Calculated properties

LiAgO2 (C2/m), at 10 GPa
functional: GGA-PBEsol
remark: doubtful
computed smallest direct gap: 0.992 eV

PtS4Zr (P2/m), -1.5% strain applied along the [010] axis
functional: GGA-PBE
computed smallest direct gap: 0.810 eV

O4TiZr (Pc), (010) plane strained biaxially by -3.6%
functional: CHGNet 0.3.0 (machine-learned potential)
energy relative to the unstrained cell: 21.39 meV/atom
mean in-plane stress, positive in tension: -8.416 GPa

Ge2SiN4 (P21/m), +2% biaxial strain in the (001) plane
functional: LDA
electron effective mass: 0.34 m_e

Ti6GaAs (P-6m2)
functional: GGA-PBEsol
lattice constant a: 5.607 Å
lattice constant c: 4.559 Å
density: 5.777 g/cm³
mean distance to the nearest neighbour: 2.764 Å
shortest distance from Ga to its first shell of neighbours: 2.786 Å
longest distance from Ga to its first shell of neighbours: 2.804 Å

Cu3Ru (Pmmm)
functional: WC
density of states within about 0.2 eV of the Fermi level: 0.688 states/eV per atom
mean Fermi velocity: 4.149 10⁵ m/s

AlCoNiPt (Pmmm)
functional: MS2
density of states within about 0.2 eV of the Fermi level: 0.565 states/eV per atom
mean Fermi velocity: 3.232 10⁵ m/s
spin polarisation near the Fermi level: -63.02 %
largest spin moment on one atom: 1.586 μB

CoFeMnNi (Pmmm), in the unit cell of FeCoPtNi
functional: RPBE
remark: doubtful
mean Fermi velocity: 2.735 10⁵ m/s

GeInNi4 (P-6m2)
functional: PET-OMat-S (machine-learned potential)
volume: 12.9 Å³/atom

MoS2Se2W (P-6m2)
functional: GGA-PBEsol
hole mass (harmonic mean over directions): 0.716 m_e

Ga3InO6 (Cm)
functional: r²SCAN
computed band gap: 1.91 eV
lab value: (In0.25Ga0.75)2O3 (alloy): band gap 4.55 eV (film)

N3Sc2Y (Cmcm)
functional: r²SCAN
volume: 14.6 Å³/atom

Nb2S5Ta2Te3 (Cm)
functional: PBE+D3(BJ)
computed band gap: 0.00 eV

Mg3O4Zn (Pm-3m), (001) plane strained biaxially by -1.6%
functional: GGA-PBE
static dielectric constant: 13.5

GeHfSiTi (Pmmm), in the unit cell of TiNbSiGe
functional: GGA-PBE
density of states within about 0.2 eV of the Fermi level: 0.556 states/eV per atom

GaGe2InTe5 (P3m1)
functional: LAK
density of states within about 0.2 eV of the Fermi level: 0.290 states/eV per atom

Cl2Fe (P42/mnm), (001) plane strained biaxially by -0.8%
functional: GGA-PBE
remark: not the ground state
spin polarisation near the Fermi level: -100 %
largest spin moment on one atom: 3.490 μB
mean in-plane stress, positive in tension: -0.471 GPa
lab value: unstrained Cl2Fe (hexagonal, R-3m): ordered moment 4.4 μB (for Fe, neutron diffraction)

full-Heusler MnRh2Ti
functional: LAK
density of states within about 0.2 eV of the Fermi level: 0.251 states/eV per atom
mean Fermi velocity: 4.108 10⁵ m/s
spin polarisation near the Fermi level: 33.73 %
largest spin moment on one atom: 3.978 μB

MoO3 (Cmcm), applied [100]–[001] shear of +2.4%
functional: rev-vdW-DF2
mean distance to the nearest neighbour: 1.802 Å
shortest distance from Mo to its first shell of neighbours: 1.679 Å
longest distance from Mo to its first shell of neighbours: 1.679 Å

AlLaO6PbTi (F-43m)
functional: r²SCAN
computed smallest direct gap: 3.060 eV

β-Si2W, (11-20) plane strained biaxially by -1%
functional: r²SCAN
lowest optical phonon at the zone centre (negative if imaginary): 163.7 cm⁻¹

CO2Ti2 (I-4m2), +3% strain applied along the [100] axis
functional: HSE
computed smallest direct gap: 1.815 eV

FeO6Sr2W (Fm-3m)
functional: GGA-PBE
density of states within about 0.2 eV of the Fermi level: 0.189 states/eV per atom
spin polarisation near the Fermi level: -100 %
largest spin moment on one atom: 3.714 μB
lab value: FeO6Sr2W (P21/c): ordered moment 3.86 μB (for Fe, 10 K, neutron powder diffraction)

O2Si (P6222), (0001) plane strained biaxially by +2.4%
functional: GGA-PBEsol
lattice constant a: 5.202 Å
lattice constant c: 5.395 Å
density: 2.367 g/cm³
mean distance to the nearest neighbour: 1.622 Å
shortest distance from O to its first shell of neighbours: 1.622 Å
longest distance from O to its first shell of neighbours: 1.622 Å
lab value: unstrained O2Si (high-quartz, P6422): a = 5.02, c = 5.48 Å (high-temperature form); unstrained O2Si (β-quartz, P6222): density 2533 kg/m³ (high-temperature phase)